Crystal, Space group, System, measured, Method, Remark, Result
HfW2Se4Te2, P3m1, -, -, PET-MAD-S 1.6 (machine-learned potential), doubtful: it includes the strain energy of another functional's geometry, energy of formation -0.6 eV/atom
monoclinic Sc₂Bi₂Sb₂S₉, No. 8, -, -, optB88-vdW, -, hole mass (harmonic mean over directions) 0.512 m_e
MgCdZnSe3, P63mc, -, -, PBEsol+U, -, calculated smallest direct gap 0.979 eV
PbSnO3, R-3, +4.5% uniaxial strain along [1-100], unstrained PbSnO3 (Fd-3m): volume = 15.39 Å³/atom (diffraction), SevenNet-l3i5 (machine-learned potential), -, volume 17 Å³/atom
Zn2VSe4, I-4, -, -, r2SCAN meta-GGA, -, volume 24 Å³/atom
IrGe2, Fm-3m, -, -, BLYP, -, elastic constant C44 23.94 GPa; Poisson's ratio (Hill average) 0.402; longitudinal speed of sound in a polycrystal 3.818 km/s; transverse speed of sound in a polycrystal 1.546 km/s; elastic Debye temperature 195.2 K
monoclinic HfTa₂CrC₄, No. 12, -, -, HSE06 hybrid DFT, -, volume 11 Å³/atom
C8H26Al2N4, P-1, at 4.5 GPa, -, r²SCAN+D3(BJ), -, hole mass (harmonic mean over directions) 2.974 m_e